Calculated properties

DFT (PBEsol) predicts that La8O3Se (space group Cm) has a density of electronic states g(E) within roughly 0.4 eV on either side of the Fermi level of 1.190 states/eV per atom and a formation energy referenced to the P63mc phases of La2O and La2Se of 52.99 meV per atom.
MS2 predicts that Rb2YScSe4 (space group P2/m) (remark: doubtful) has an electron effective mass m* of 0.65 m₀.
DFT (PBEsol) gives Al2BrCuSe3 (space group Cm) (using the CuAl2Se3I cell parameters) a softest optical mode frequency at q = 0 (negative if unstable) of 45.89 1/cm.
PET-MAD-S 1.6 (machine-learned potential) gives I2Pb3S2 (space group C2/m) a V/N of 36 Å³/atom.
r²SCAN+SOC predicts that ordered GaP0.25Sb0.75 (space group Cm) has a calculated E_g of 0.0 eV.
DFT (r2SCAN) predicts that Ga3O8ScZn2 (space group R-3m) (remark: without LO-TO splitting) has a highest Γ-point phonon frequency of 688 1/cm.
Stillinger-Weber (force field) gives ordered Cd0.75Zn0.25Se0.25Te0.75 (space group R3m) (under biaxial strain of -2.25% in the (10-10) plane) a V/N of 30 Å³/atom.
hybrid DFT (HSE06) predicts that AuBa2Sb (space group Fm-3m) (under biaxial strain of +4.5% in the (001) plane) has a calculated E_g of 0.8 eV.
optB86b-vdW predicts that AgSn4 (space group Ccce) has a density of electronic states g(E) within roughly 0.2 eV on either side of the Fermi level of 0.493 states/eV per atom.
DFT (PBEsol) predicts that Mg2V2O7 (space group P-1) (+1.6% uniaxial strain along [100]) has a V/N of 12 Å³/atom. As measured, unstrained Mg2V2O7 (P-1) has a volume of 12.13 Å³/atom (diffraction).
vdW-DF2 gives δ-Al3Ni2 (under +0.75% shear between [0001] and [11-20]) a calculated E_g of 0.0 eV.
DFT (r2SCAN) predicts that RhSi2Y2 (space group P4/mbm) has a mass per unit volume of 5.852 g/cm3, an average nearest-neighbour interatomic distance of 2.640 Å, a unit-cell parameter a of 6.561 Å, a unit cell dimension c of 4.442 Å and a mean Rh-site bond distance (CN = 4) of 2.560 Å.
hybrid DFT (HSE06) gives NbPd2 (space group Immm) (remark: without LO-TO splitting) a highest Γ-point phonon frequency of 199 1/cm.
DFT (r2SCAN) gives CGaV2 (space group R3m) an in-plane ρ_0 × λ (⊥ c) of 9.216 10⁻¹⁶ Ω m² and a ρλ along the c-axis of 35.90 10⁻¹⁶ Ω m².
rVV10 predicts that S10Sn3Ti2 (space group P-3m1) (using the Hf2Sn3S10 cell parameters) has a softest optical mode frequency at q = 0 (negative if unstable) of -109.3 1/cm.
hybrid DFT (HSE06) gives Cu2GaTi (space group F-43m) a softest optical mode frequency at q = 0 (negative if unstable) of 159.0 1/cm.
DFT (LDA) predicts that zircon-type O4VY has a V/N of 13 Å³/atom. In the lab, it shows a volume of 13.28 Å³/atom (diffraction).
hybrid DFT (HSE06) gives CoZn3 (space group I4/mmm) (using the CoPt3 cell parameters) a density of electronic states g(E) within roughly 0.2 eV on either side of the Fermi level of 0.217 states/eV per atom, an electron spin polarization in an energy window around E_F of -10.32 % and a largest single-site spin moment (m_max) of 1.988 μB.
DFT (PBEsol) predicts that Ge2Sn (space group Imm2) (remark: metallic, and in good metals electrons carry most of the heat; the lattice part leaves out scattering by electrons, so may be too high) has a softest optical mode frequency at q = 0 (negative if unstable) of 53.13 1/cm, a directionally averaged lattice thermal conductivity κ_L at 300 K of 20.33 W/m·K and an average κ_L at 300 K (isotopically pure) of 21.71 W/m·K.
SCAN0 gives HgMg5Se4Te2 (space group P3m1) a calculated E_g of 2.2 eV.
HSE06+D3(BJ) predicts that Sb2SnSe5 (space group P1) (-2.4% biaxial strain in the (001) plane, other dimensions held) has a calculated E_g of 2.0 eV.
DFT (LDA) predicts that Cu2Ge4TiV (space group P4mm) (remark: doubtful: it includes the strain energy of another functional's geometry) has a formation energy from the elements of -0.3 eV/atom.
HISS predicts that Au2CrO2 (space group P-3m1) (under biaxial strain of +1% in the (0001) plane) has a V/N of 13 Å³/atom.
PET-OMAD-S+D3(BJ) (machine-learned potential) gives BaO18Pb2V6 (space group C2) (under +4.5% shear between [001] and [010]) a softest optical mode frequency at q = 0 (negative if unstable) of 39.36 1/cm.